{"formula": "SrAlSiH", "case": "film, in (11-20) orientation,, ~8 Å thick, outermost H replaced by Br", "xc": "mBEEF", "electron affinity [eV]": 3.71}
{"formula": "cobalt monotelluride (CoTe)", "sg": "P4/nmm", "case": "2D form, 4 ML", "xc": "r2SCAN", "calculated band gap [eV]": 0.00}
{"formula": "NaAg3S2", "sg": "Fd-3m", "case": "substitutional Ni on the Ag site (Ni_Ag), 1 out of 12", "xc": "HSE06", "substitution energy [eV]": -0.27}
{"formula": "Y5Cu4Ga", "sg": "P4/mmm", "case": "(110) surface, 7.3 Å film", "xc": "r2SCAN", "mean distance to the nearest neighbour [Å]": 2.913, "distance between the film's outermost nuclei [Å]": 5.060, "shortest distance between two atoms [Å]": 2.778}
{"formula": "cobalt metal (Co)", "sg": "Fm-3m", "experiment": "Co (cubic close-packed (fcc), nanocrystalline, Fm-3m): ordered moment 1.8 μB (film, 21.6 nm, for Co, 300 K, SQUID magnetometry)", "xc": "PBEsol+SOC", "density of states within about 0.2 eV of the Fermi level [states/eV per atom]": 1.154, "largest spin moment on one atom [μB]": 1.584, "largest orbital moment on one atom, in size [μB]": 0.066}
{"formula": "Co2Ni2Cu", "sg": "P-3m1", "case": "(10-10)-oriented surface, d_slab = 4.3 Å", "xc": "HSE06", "density of states within about 0.2 eV of the Fermi level [states/eV per atom]": 0.229, "spin polarisation near the Fermi level [%]": 26.98, "largest spin moment on one atom [μB]": 2.101}
{"formula": "Mg3Sn2ZnO6", "sg": "Pm", "case": "neutral Sn vacancy (site 1 of 2), 24-atom cell, from the pure elements", "xc": "LDA", "remark": "doubtful: it includes the strain energy of another functional's geometry", "formation energy [eV]": 2.44}
{"formula": "Zn2SnSe4", "sg": "I-42m", "case": "substitutional Sb on the Sn site (Sb_Sn), 1 out of 5", "xc": "SevenNet-l3i5 (machine-learned potential)", "substitution energy [eV]": 0.76}
{"formula": "BaZnIn6", "sg": "P4/mmm", "case": "neutral Ba vacancy, 32-atom cell", "xc": "r2SCAN+rVV10", "density of states within about 0.4 eV of the Fermi level [states/eV per atom]": 0.295}
{"formula": "ZrPd2", "sg": "I4/mmm", "case": "neutral vacant Zr site (Va_Zr), calculated in a cell of 27 atoms", "xc": "r2SCAN", "density of states within about 0.4 eV of the Fermi level [states/eV per atom]": 0.572}
{"formula": "ScHf4Rh5", "sg": "P4/mmm", "case": "(110)-oriented surface, d_slab = 9.2 Å", "xc": "HSE06", "remark": "doubtful: it includes the strain energy of another functional's geometry", "surface energy [J/m²]": 1.45}
{"formula": "MgAu14Cu", "sg": "P4/mmm", "case": "Ag substituting for Au (site 4 of 5), 1 in 28", "xc": "PBEsol", "density of states within about 0.4 eV of the Fermi level [states/eV per atom]": 0.294}
{"formula": "Sr3Pd4Bi2Sb2", "sg": "P-3m1", "xc": "r2SCAN-L", "density of states within about 0.4 eV of the Fermi level [states/eV per atom]": 0.358}
{"formula": "Ti3MoC4", "sg": "I4/mmm", "case": "(100) surface, 10.7 Å film", "xc": "BEEF-vdW", "density of states within about 0.2 eV of the Fermi level [states/eV per atom]": 0.315}
{"formula": "Mg3Cd3S2Se4", "sg": "P3m1", "case": "substitutional As on the S site (As_S) (next to 4 Mg), 1 out of 8", "xc": "WC", "net spin moment of the cell [μB]": 1, "largest spin moment on one atom [μB]": 0.532}
{"formula": "Y3Pt2Ni", "sg": "P4/mmm", "xc": "PBEsol", "bulk modulus [GPa]": 112}